Simulation summary

- Al3Zn (P63/mmc): SevenNet-0 (machine-learned potential) energy of formation 0.0 eV per atom
- CNb (F-43m): PBE lattice constant a 4.829 Å, density 6.187 g/cm³, mean distance to the nearest neighbour 2.091 Å, shortest distance between two atoms 2.091 Å [experimental value: CNb (Fm-3m): density 7.6 g/cm³ (given as specific gravity)]
- rock-salt CTa (Fm-3m): PBE volume 11 Å³ per atom [experimental value: volume 11.04 Å³/atom (diffraction)]
- Cl3PY2 (P4/mmm), S substitutional on P (SP), 1 out of 4: PBEsol density of states within about 0.4 eV of the Fermi level 0.140 states/eV per atom
- AlMg (R-3m), Sn substitutional on Al (SnAl), 1 out of 16: PBE substitution energy -0.2 eV
- zinc-blende AlP, neutral P-on-Al antisite defect (PAl), supercell size: 32 atoms, chemical potential limit: Al-rich: PET-OMat-S+D3(BJ) (machine-learned potential) defect formation energy 3.9 eV
- MgZn3O4 (Cm), F substituting for O (site 1 of 4), under -2.4% of biaxial strain in the (11-20) plane, 1 in 16: SevenNet-l3i5 (machine-learned potential) substitution energy 0.0 eV
- Al2S3 (R-3c), neutral S monovacancy (VS), 30-atom supercell: PBEsol calculated widest gap near the Fermi level 1.566 eV, calculated gap between filled and empty levels 1.566 eV [experimental value: undoped Al2S3 (wurtzite): band gap 4.1 eV (298 K)]
- wurtzite CGe (10-10) (P63mc), H-terminated 14.1 Å slab: revPBE+D3(BJ) ionization potential 4.3 eV
- hexagonal GaInO3 (P63/mmc), neutral Ga monovacancy (VGa), supercell size: 30 atoms, reference: pure elements: MACE-MPA-0 (machine-learned potential) defect formation energy 8.7 eV
- AgAl (P2/m), (100) surface, 8.6 Å film: PBE+D3 density of states within about 0.2 eV of the Fermi level 0.404 states/eV per atom
- ordered CdSnAs0.5P1.5 (C2), neutral As monovacancy (VAs), 32-atom supercell: r2SCAN mean outward shift of the defect site's first shell of neighbours 0.003 Å, largest shift of a host atom 0.367 Å
- Co3IrSi4 (R3), neutral Ir monovacancy (VIr), 32-atom supercell: r2SCAN calculated gap between filled and empty levels 0.000 eV
- Cu3Sn (P63/mmc), Co substitutional on Cu (CoCu), 8.33% Co doping: PBEsol lattice constant a 5.462 Å, lattice constant c 4.264 Å, mean distance from the doped site to its 12 nearest neighbours 2.667 Å, change in volume per atom -1.256 %
- FeNiB, (010) film, about 8 Å thick ({100} on the underlying tetragonal axes), with Pd for the outermost Fe: PBE net moment 0.4 μB per atom
- GeNiPdSi (010) (Pmn21), d_slab = 11.5 Å: r2SCAN density of states within about 0.2 eV of the Fermi level 0.495 states/eV per atom